First-principles data

- MgSn2Cd2S5 (Imm2), +1.6% biaxial strain in the (010) plane, other dimensions held: DFT-LDA calculated band gap 0.00 eV
- Sn₂SSe (R3̄m, no. 166): PBE+SOC calculated band gap 0.20 eV
- WSSe (P3̄m1, no. 164), +1.2% biaxial strain in the (0001) plane: GW (G₀W₀@PBE) (remark: doubtful) calculated band gap 1.88 eV; vs measured: WSSe (P3m1): optical gap = 1.89 eV (film, 1 layer, 4 K, reflectance contrast and photoluminescence)
- cubic TiSrO₃ (Pm3̄m, no. 221), at 10 GPa: HSE calculated band gap 3.48 eV; vs measured: TiSrO3 (cubic perovskite, Pm-3m) at ambient pressure: band gap = 3.2 eV
- cubic ZrO2 (Fm-3m): GW (G₀W₀@PBE) calculated band gap 4.82 eV; vs measured: band gap = 5.8 eV (cubic fluorite, indirect)
- BaSe3 (P-421m), +1.5% uniaxial strain along [100]: GGA-PBEsol calculated band gap 0.86 eV; vs measured: unstrained BaSe3 (P-421m): band gap = 1.6 eV (powder, optical absorption edge)
- CsCl-type ZnTi, -0.8% biaxial strain in the (001) plane: GGA-PBE calculated band gap 0.00 eV
- WZrN₂ (P6̄, no. 174), -1.5% biaxial strain in the (10-10) plane, other dimensions held: GGA-PBE calculated band gap 0.00 eV
- Al₆Cd₄O₁₂S (I4̄3m, no. 217), -3% uniaxial strain along [111], other dimensions held: HSE06@PBE calculated band gap 4.35 eV
- Nb₂SrBaO₆ (P4/mmm, no. 123), on the lattice of BaSrPb2O6: RPBE calculated band gap 0.00 eV
- Ga₆VNb (C2/m, no. 12), +4.5% shear strain between [100] and [010]: GGA-PBE calculated band gap 0.00 eV
- InScO3 (R3m): HSE calculated band gap 3.84 eV
- rhombohedral perovskite NbKO₃, -2.4% uniaxial strain along [11-20]: GGA-PBE calculated band gap 1.89 eV
- SbInSeTe₂, 2D form: HSE calculated band gap 0.96 eV
- ZrHf₂GeO₈ (C2/m, no. 12): HSE06@PBE calculated band gap 3.50 eV
- Al₃GaN₄ (Pmc2₁, no. 26), Pmc21 order with 33% unlike pairs: HSE06@PBE calculated band gap 4.65 eV; vs measured: Al0.75Ga0.25N (alloy, wurtzite, P63mc): band gap = 5.25 eV (film, 300 K, deep-UV photoluminescence)